Simulation summary

With PBE0, we obtain for half-Heusler TiNiSn a bulk modulus of 143 GPa. As measured, it has a bulk modulus of 124.9 GPa. Calculations on Ba3V4O13 [C2/c] with PBE+U (remark: it relaxed far from the starting structure) yield an a of 15.917 Å, a length of lattice vector b of 9.056 Å, a lattice parameter c of 10.394 Å and a β of 109.61 °. Measurements on it find a = 16.107, b = 8.949, c = 10.171 Å (powder XRD, on the paper's own axes). Calculations on cubic BaZrO3 [Pm-3m] with DFT-LDA yield a static dielectric constant ε0 of 71.5. Experimentally, it has a static permittivity of 40 (ceramic, at 7 GHz). Calculations on K4Nb6O17 [Pna21] (on the r2SCAN structure) with r²SCAN with independent particles and HSE06's gap, where absorption reaches 1 per μm yield a calculated optical band gap of 4.56 eV. As measured, it has a band gap of 3.4 eV (layered structure). With HSE06 hybrid DFT, we obtain for filled skutterudite LaRu4P12 an a of 8.033 Å. Experimentally, LaRu4P12 (Im-3) has a = 8.056 Å. Calculations on MnPSe3 [R-3] with r²SCANh yield a formation energy from the elements of -0.58 eV atom⁻¹. With DFT (PBEsol), we obtain for orthorhombic CaCl2 [Pnnm] a formation energy from the elements of -2.46 eV atom⁻¹. Experiment gives it a formation enthalpy of -785.8 kJ/mol (orthorhombic C35, 298 K). With optB86b-vdW, we obtain for BaSn5 [P6/mmm] a formation energy from the elements of -0.36 eV atom⁻¹. Calculations on CaCuP2O7 [P21/c] with PBE+D3 yield an average volume per atom of 11.8 Å3/atom. Measurements on it find a volume of 11.77 Å³/atom (diffraction). Calculations on B2 CoAl [Pm-3m] with BLYP yield an average volume per atom of 11.9 Å3/atom. With MS2, we obtain for tetragonal CsO2 [I4/mmm] a net magnetization of 0.33 μB/atom. With RPBE, we obtain for Ni2TiSn [Fm-3m] a formation energy from the elements of -0.40 eV atom⁻¹. When it is measured, the formation enthalpy is -187 kJ/mol (298 K, direct reaction calorimetry). With RPBE, we obtain for Ce15B8N25 [R-3c] a net magnetization of 0.14 μB/atom. With revPBE, we obtain for Ca3Al2Si3O12 [Ia-3d] a second-order elastic constant C33 of 271 GPa, a second-order elastic constant C44 of 90.3 GPa and a second-order elastic constant C66 of 90.3 GPa. When it is measured, the C44 is 104.6 GPa (grossular, garnet, single crystal, 298 K, 99 mol% grossular). Calculations on KVO3 [Pbcm] with DFT (PBE) yield an a of 5.355 Å, a length of lattice vector b of 10.931 Å and a lattice parameter c of 5.746 Å. As measured, it has a = 5.176, b = 10.794, c = 5.68 Å (diffraction, on the paper's own axes). Calculations on rock-salt CaSe with B3LYP yield a second-order elastic constant C33 of 100 GPa, a second-order elastic constant C44 of 29.6 GPa and a second-order elastic constant C66 of 29.6 GPa. Calculations on Cs2MgSn3Se8 [P212121] with HSEsol yield an a of 7.917 Å, a length of lattice vector b of 12.931 Å and a lattice parameter c of 18.383 Å. As measured, it has a = 7.905, b = 12.766, c = 18.474 Å (293 K, diffraction, on the paper's own axes). With LAK, we obtain for rock-salt BaS [Fm-3m] an average volume per atom of 33.9 Å3/atom. Experimentally, it has a volume of 32.58 Å³/atom (diffraction). With AM05, we obtain for NiAs-type NiS a bulk modulus of 158 GPa. In the lab, NiS (P63/mmc) shows a bulk modulus of 156 GPa (NiAs type, diamond-anvil powder XRD). With RPBE, we obtain for perovskite RbCoF3 a formation energy from the elements of -2.10 eV atom⁻¹. Calculations on L12 FeNi3 with rVV10 yield a site-resolved spin magnetic moment of Fe of 2.87 μB and a site-resolved spin magnetic moment of Ni of 0.69 μB. Measurements on it find an ordered moment of 2.97 μB (for Fe, neutron diffraction) and an ordered moment of 0.62 μB (Cu3Au type, for Ni, ordered state). Calculations on Mn2ZnAs2 [P-3m1] with HSE06+D3 (remark: D3 may have made this false) yield a calculated smallest direct band-gap energy Eg,dir of 1.30 eV. Calculations on LuFe2O4 [R-3m] with BLYP yield a formation energy from the elements of -2.15 eV atom⁻¹. Calculations on Ba3NiTa2O9 [P-3m1] with r²SCAN+U (remark: in its own antiferromagnetic order) yield a net magnetization of 0.00 μB/atom.